First-principles data

Crystal & Symmetry & Theory & Mean atomic volume [Å3/atom] & experimental value \\
\hline
barium metaantimonate & No. 123 & hybrid DFT (HSE06) & 13.8 & BaSb2O6 (P-31m): volume = 15.59 Å³/atom (294 K, diffraction) \\